| Compound | Symmetry | System | Theory | Remark | Result | observed |
|---|---|---|---|---|---|---|
| potassium triniobate | Cmcm | - | PBE | the highest polar mode's | TO phonon wavenumber at the Brillouin zone centre 959 cm⁻¹ | - |
| osmium diantimonide | Pnnm | on the r2SCAN structure | QSGW with the vertex | - | calculated Eg (direct) 1.09 eV | - |
| rock-salt CaSe | Fm-3m | - | B3LYP | - | εs 12 | static permittivity = 7.8 |
| V | Im-3m | - | SCAN | - | net magnetization 0.2 μ_B/atom | - |
| Bi₄GeTe₇ | P3̄m1 | - | PBEsol | - | unit cell dimension a 4.341 angstrom; unit cell dimension c 23.679 angstrom | a = 4.351 Å (trigonal) |
| Ir3Ge7-type molybdenum antimonide | - | - | PBEsol | - | longitudinal elastic wave velocity 4.79 km/s; transverse elastic wave velocity 2.59 km/s; Debye characteristic temperature 308 K | Debye temperature = 283 K (polycrystal, calorimetric, relaxation calorimetry) |
| Gd5Si3 | P63/mcm | - | rev-vdW-DF2 | - | unit cell dimension a 8.532 angstrom; unit cell dimension c 6.358 angstrom | a = 8.507 Å (Mn5Si3 type) |
| B2 nickel monoaluminide | - | - | LAK | - | compression modulus 168 GPa | bulk modulus = 158 GPa |
| Tl₃CuNb₂Se₁₂ | P2₁/c | - | optB88-vdW | - | unit cell dimension a 9.617 angstrom; lattice parameter b 13.394 angstrom; unit cell dimension c 17.133 angstrom; ∠(a, c) 117.66 deg | - |
| C15 YFe₂ | - | - | rev-vdW-DF2 | - | net magnetization 1.0 μ_B/atom | saturation moment per atom = 0.967 μB (cubic, magnetization) |
| cerussite (lead carbonate) | Pnma | - | HSEsol | - | unit cell dimension a 6.071 angstrom; lattice parameter b 5.135 angstrom; unit cell dimension c 8.453 angstrom | a = 5.182, b = 8.495, c = 6.144 Å (aragonite type, single crystal, 300 K, Pmcn setting, single-crystal XRD, on the paper's own axes) |
| Ba₂YInSe₅ | Cmc2₁ | on the r2SCAN+rVV10 structure | HSE06 with spin-orbit coupling | - | calculated bandgap energy 1.9 eV | band gap = 2.31 eV (powder, diffuse reflectance) |
| anti-La2O3-type Mg₃Sb₂ | - | - | r2SCAN | - | unit cell dimension a 4.560 angstrom; unit cell dimension c 7.244 angstrom | a = 4.57, c = 7.22 Å |
| Pb2MnO4 | P-421c | - | PBEsol | - | μ_spin(Mn) 2.29 μB | - |
| indium(I) iodide | Cmcm | - | PET-OMATPES (a learned potential that was trained on r2SCAN), at its own relaxed structure and not DFT's | - | atomic volume 38 Å^3/atom | volume = 37.20 Å³/atom (diffraction) |
| indium(III) bromide | C2/m | - | MACE-MPA-0 (a learned potential that was trained on PBE), at its own relaxed structure and not DFT's | - | atomic volume 38 Å^3/atom | volume = 30.33 Å³/atom (diffraction) |
| rock-salt chromium nitride | Fm3̄m | - | r2SCANh | - | calculated Eg (direct) 1.65 eV | - |
| cobalt monophosphide | Pnma | - | HSEsol | - | compression modulus 225 GPa | - |
| columbite-type nickel niobate | - | - | r2SCAN+rVV10 | - | E_f -2.6 eV per atom | - |
| B2 nitinol | - | - | vdW-DF3-opt2 | - | unit cell dimension a 2.984 angstrom | a = 3.015 Å (B2, 298 K) |
| delafossite silver indium oxide | - | - | RPBE | - | E_f -0.9 eV per atom | - |
| samarium scandate | Pnma | - | PBE+D3 | - | atomic volume 13 Å^3/atom | volume = 12.70 Å³/atom (diffraction) |
| tetragonal ADA (ammonium dihydrogen arsenate) | - | - | PBE+D3 | - | electronic dielectric constant 2.59 | - |
| stibnite antimony trisulfide | Pnma | - | r2SCAN | - | calculated Eg (direct) 1.63 eV | smallest direct gap = 1.72 eV (single crystal, direct, optical absorption) |
| CsHoZnTe3 | Cmcm | on the r2SCAN+rVV10 structure | PBEsol-1/2 | 4f levels left out | calculated Eg (direct) 2.52 eV | band gap = 2.12 eV (approximate value) |
| BaCuSeF | P4/nmm | - | HSE06 | - | E_f -2.2 eV per atom | - |
| delafossite copper gallium oxide | - | - | MS2 | without LO-TO splitting | top zone-centre optical mode 713 cm⁻¹ | highest zone-centre phonon = 729 cm⁻¹ (rhombohedral delafossite, Raman spectroscopy) |
| tetragonal cadmium phosphide | - | - | HSE06 | - | E_f -0.1 eV per atom | formation enthalpy = -120 kJ/mol (298 K, thermochemical tables) |
| MnPd | Pm3̄m | - | rev-vdW-DF2 | - | E_f -0.3 eV per atom | - |
| rutile nickel fluoride | P4₂/mnm | - | r2SCAN0 | - | unit cell dimension a 4.633 angstrom; unit cell dimension c 3.058 angstrom | a = 4.65, c = 3.084 Å (diffraction) |
| frohbergite (iron ditelluride) | - | - | rVV10 | - | atomic volume 22 Å^3/atom | volume = 21.44 Å³/atom (diffraction) |
| Ba₂V₄Te₃O₁₈ | C2/c | - | revPBE | it relaxed far from the starting structure | unit cell dimension a 21.099 angstrom; lattice parameter b 6.022 angstrom; unit cell dimension c 15.311 angstrom; ∠(a, c) 100.48 deg | - |